HfPtS<sub>4</sub> [No. 10]; HSE06@PBE; calculated E<sub>g</sub>: 1.26 eV
Ca<sub>2</sub>CuO<sub>3</sub> [No. 71], shear strain of +2.4% between the [001] and [100] directions; PBEsol; calculated E<sub>g</sub>: 0.00 eV [measured: unstrained Ca2CuO3 (Immm): band gap = 1.7 eV (electron spectroscopy)]
K<sub>2</sub>SiF<sub>6</sub> [No. 225], +1% biaxial strain parallel to (111); GLLB-SC; calculated E<sub>g</sub>: 14.00 eV [measured: unstrained K2SiF6 (Fm-3m): optical gap = 9.6 eV (powder, 7.3 K, exciton peak in synchrotron VUV luminescence excitation spectrum)]
BeZnSe<sub>2</sub> [No. 156], shear strain of +3% between the [0001] and [11-20] directions; HSE06@PBE; calculated E<sub>g</sub>: 3.11 eV
Li<sub>2</sub>AuBi [No. 225]; PBEsol; calculated E<sub>g</sub>: 0.00 eV
Ir2Co3 [Immm], -0.75% biaxial strain in the (001) plane; PBE; calculated E<sub>g</sub>: 0.00 eV
W<sub>2</sub>AlC [No. 194], at the lattice parameters of V<sub>2</sub>AlC; r²SCAN; calculated E<sub>g</sub>: 0.00 eV
Cd<sub>3</sub>AlGaSnO<sub>8</sub> [No. 8], +2% biaxial strain parallel to (010); SCAN; calculated E<sub>g</sub>: 0.82 eV
La4BiSb [Cmcm]; PBEsol; calculated E<sub>g</sub>: 0.00 eV
ordered Ga<sub>0.2</sub>Al<sub>0.8</sub>As [No. 44]; HSE06@PBE; calculated E<sub>g</sub>: 2.04 eV
NiAs<sub>2</sub>O<sub>6</sub> [No. 162]; LDA+U; calculated E<sub>g</sub>: 2.04 eV
FeCoPtNi [No. 47], under uniaxial strain of +2% in the [010] direction; r²SCAN; calculated E<sub>g</sub>: 0.00 eV